{"compound": "trigonal LiCrPBr", "space_group": "P3m1, No. 156", "system": "(112̄0) facet, 5.3 Å thick film", "method": "HSEsol", "maximum local spin moment [μB]": 3.541}
{"compound": "rhombohedral Li₂MgMn₃O₈", "space_group": "R3̄m, No. 166", "measured": "Li2MgMn3O8 (cation-ordered cubic spinel, P4332): ordered moment = 3 μB (powder, for Mn, 1.8 K, SQUID magnetisation isotherm up to 7 T)", "method": "PBE", "maximum local spin moment [μB]": 2.466}
{"compound": "vacancy-ordered double perovskite caesium hexachloroplatinate", "system": "neutral vacant platinum site (VPt), 36-site supercell", "method": "PBEsol", "remark": "doubtful", "maximum local spin moment [μB]": 0.680}
{"compound": "ScFeCl6", "space_group": "R3", "method": "PBEsol", "maximum local spin moment [μB]": 3.802}
{"compound": "rhombohedral NaRuO₂", "space_group": "R3̄m, No. 166", "method": "PW91", "maximum local spin moment [μB]": 0.727}
{"compound": "orthorhombic TbYAl₈", "space_group": "Imm2, No. 44", "method": "r2SCAN", "maximum local spin moment [μB]": 6.072, "ΔE_mix vs. Imma TbAl₄ and Imma YAl₄ [meV/atom]": -1.176}
{"compound": "hexagonal gadolinium(III) chloride", "method": "PBE", "maximum local spin moment [μB]": 6.782}
{"compound": "rhombohedral TiCrI₆", "space_group": "R3, No. 146", "system": "ultrathin sheet, 3L", "method": "r2SCAN+rVV10", "maximum local spin moment [μB]": 3.152}
{"compound": "TiTa2NbO8", "space_group": "Imm2", "system": "(010) surface, 6.9 Å film", "method": "PBEsol", "remark": "doubtful", "maximum local spin moment [μB]": 0.477}
{"compound": "monoclinic KFeS₂ (potassium dithioferrate)", "space_group": "C2/c, No. 15", "system": "selenium atom occupying a sulfur lattice site (SeS), 1/16 substitution", "method": "PBE", "maximum local spin moment [μB]": 2.773}
{"compound": "orthorhombic YCrO₃ (yttrium chromite)", "space_group": "Pnma, No. 62", "system": "(100) facet, 11.2 Å thick film", "method": "r2SCAN", "remark": "not the ground state", "maximum local spin moment [μB]": 2.828}
{"compound": "monoclinic nickel(II) tungstate", "system": "(001) facet, 4.9 Å thick film", "method": "PBEsol", "maximum local spin moment [μB]": 1.531}
{"compound": "rhombohedral NiTiCl₆", "space_group": "R3, No. 146", "method": "PBE", "maximum local spin moment [μB]": 1.446}
{"compound": "Li2MnCl4", "space_group": "Fmmm", "method": "revPBE", "maximum local spin moment [μB]": 4.558}
{"compound": "monoclinic GeSi₅N₈", "space_group": "Pm, No. 6", "system": "indium atom occupying a silicon lattice site (InSi) (site 4 of 5), 1/10 substitution", "method": "mBJ", "maximum local spin moment [μB]": 0.381}
{"compound": "cubic Laves phase NbCo₂", "method": "LDA", "remark": "doubtful", "maximum local spin moment [μB]": 0.000}